Simulation summary

| formula | symmetry | method | V/N [A^3/atom] | experiment |
|---|---|---|---|---|
| SnMgLi2Cl6 | No. 146 | r²SCAN | 22 | - |
| PdCm4O7 | P-1 | r²SCAN | 15 | - |
| Mg2PdBi | P4/mmm | r²SCAN | 21 | - |
| Ir2Ca3Ge2 | No. 57 | r²SCAN | 22 | - |
| PdY2Ca | No. 123 | r²SCAN | 30 | - |
| Sr2InWO6 | P21/c | r2SCAN+U | 13 | - |
| CrAg3Cl7 | No. 8 | r2SCAN+U+rVV10 | 24 | - |
| Au4AgMg2Y | No. 166 | r²SCAN | 19 | - |
| C18H15Cl3N2Zn | No. 2 | r2SCAN+rVV10 | 11 | - |
| Zn15Cu2Ba2 | No. 166 | r²SCAN | 17 | - |
| C8H8N2OS | No. 2 | r2SCAN+rVV10 | 9 | volume 9.84 Å³/atom (296 K, diffraction) |
| TiNa5Cl8 | No. 65 | r2SCAN+U+rVV10 | 24 | - |
| AuNi3YB | No. 191 | r²SCAN | 13 | - |
| ZnAg2Mg2 | No. 12 | r²SCAN | 18 | - |
| Sn2Rh3Mg2 | No. 166 | r²SCAN | 18 | - |
| VRhPt | Amm2 | r²SCAN | 14 | - |